DFT results

| Compound | Space group | System | Theory | Volume [Å³ per atom] | experiment |
|---|---|---|---|---|---|
| HgIn | R-3m, rhombohedral | - | PET-OMAD-S (machine-learned potential) | 24.5 | volume = 24.12 Å³/atom (diffraction) |
| In₂Ga₅As₇ | P1, triclinic | (100) biaxial strain, ε = -2.4% | PET-MAD-S 1.6 (machine-learned potential) | 23.6 | - |
| SrHfBi₂Sb₄ | P4/mmm, tetragonal | (001) biaxial strain, ε = +3% | PET-MAD-S 1.6 (machine-learned potential) | 28.9 | - |
| GeC | P3m1, trigonal | (0001) biaxial strain, ε = -3% | GFN1-xTB (tight binding) | 11.8 | - |